{"compound": "4H-SnSe2", "space_group": "P63mc", "method": "PBE+D3(BJ)", "computed VBM–CBM gap [eV]": 0.15, "expt.": "SnSe2 (P-3m1): band gap 1.21 eV (300 K, piezoreflectance)"}
{"compound": "MnFePtNi9", "space_group": "P4mm", "system": "-2.4% biaxial strain in the (110) plane", "method": "GGA-PBEsol", "computed VBM–CBM gap [eV]": 0.00}